DFT results

CdTl4I6 (P4/mnc) was studied in DFT-r2SCAN, where its cohesive energy per atom equals 2.29 eV per atom. 1T-ZrS2 was studied in DFT-r2SCAN, where its computed direct band gap equals 2.00 eV. CaCl2-type CaBr2 (Pnnm) was studied in PBE0, where its computed bandgap energy equals 6.57 eV. Within DFT-HSE06, WTe2 (Pmn21) is found to have a unit-cell parameter a of 3.461 Å, a b of 6.289 Å and a lattice parameter c of 15.799 Å. Measurements on WTe2 (Pmn21) find a = 3.496, b = 6.282, c = 14.073 Å (orthorhombic Td, earlier experimental lattice parameter, on the paper's own axes). Within DFT (LDA), antigorite (Mg48Si34O147H62) is found to have an average volume per atom of 9.5 Å^3/atom. scheelite HfGeO4 was studied in r2SCAN+rVV10, corrected for spin-orbit coupling, where its computed direct band gap equals 5.15 eV. colquiriite AlCaLiF6 was studied in HSE06+D3, where its unit-cell parameter a equals 4.969 Å and its lattice parameter c equals 9.606 Å. In experiments on it, a = 4.996, c = 9.636 Å (diffraction). Within B3LYP, delafossite AlCuO2 (R-3m) is found to have a static dielectric constant κ of 8.4. Experiment gives it a static permittivity of 9.3 (single crystal, in the basal plane, infrared reflectance and fringe fit). Within DFT-r2SCAN, orthorhombic BeSiN2 (Pna21) is found to have an elastic stiffness constant C44 of 167 GPa and an elastic stiffness constant C66 of 195 GPa. Within BEEF-vdW, AlCr2C MAX phase (P63/mmc) is found to have a vL of 8.09 km/s, a speed of sound (shear) of 4.97 km/s and a characteristic Debye temperature Θ of 729 K. Experiment gives it a longitudinal speed of sound of 8000 m/s (approximate, from two later studies), a transverse speed of sound of 4770 m/s (211 MAX phase) and a Debye temperature of 673 K (211 MAX phase, calorimetric). Bi2PbS4 (Pnma) was studied in optB88-vdW, where its E_form equals -0.50 eV per atom. trippkeite CuAs2O4 was studied in r2SCAN+U, where its average volume per atom equals 14.8 Å^3/atom. Experimentally, it has a volume of 14.65 Å³/atom (diffraction). Within RPBE, CsCl-type CsBr (Pm-3m) is found to have an elastic stiffness constant C33 of 21.8 GPa, an elastic stiffness constant C44 of 1.4 GPa and an elastic stiffness constant C66 of 1.4 GPa. As measured, it has a C44 of 7.6 GPa (300 K). SnZnCu2Se4 (I-42m) was studied in PET-OMAD, harmonic, on a structure that the potential relaxed and DFT didn't (remark: without LO-TO splitting), where its highest phonon wavenumber at q = 0 (without LO–TO splitting) equals 222 1/cm. Experiment gives SnZnCu2Se4 (I-4) a highest zone-centre phonon of 236 cm⁻¹ (powder, Raman). Within optB86b-vdW, Co3Sn2S2 (R-3m) is found to have an E_form of -0.40 eV per atom. Within B3LYP, Ni2B (I4/mcm) is found to have a unit-cell parameter a of 4.946 Å and a lattice parameter c of 4.338 Å. When it is measured, a = 4.993, c = 4.249 Å (CuAl2 type).